Task: estimate the GGA-PBEsol result for α-quartz GeO$_2$ (space group P3$_1$21, #152) ((0001) plane strained biaxially by -3%).
Answer: lowest optical-branch frequency at the BZ center (negative for an imaginary mode) 126.5 cm^-1, ε$_∞$ (isotropic average) 3.307, static refractive index n(0) averaged over directions 1.819 and optical birefringence (extraordinary minus ordinary) 0.051
Experiment gives unstrained GeO2 (P42/mnm) an electronic permittivity of 4.4 (along c). Experiment gives unstrained GeO2 (hexagonal, P3121) a size of the birefringence of 0.04. Experiment gives unstrained GeO2 (quartz, P3121) a refractive index of 1.735.

Task: estimate the GGA-PBEsol result for Hf$_2$Ti$_3$MoN$_6$ (space group P$\bar{3}$m1, #164).
Answer: heat of formation -1.61 eV atom⁻¹

Task: estimate the HISS result for MnCrB$_2$ (space group Amm2, #38).
Answer: net magnetization 0.85 Bohr magnetons per atom

Q: What does TM give for HfRh$_4$Zn$_2$Ga (space group P4/mmm, #123)?
A: The calculated VBM–CBM gap is 0.00 eV.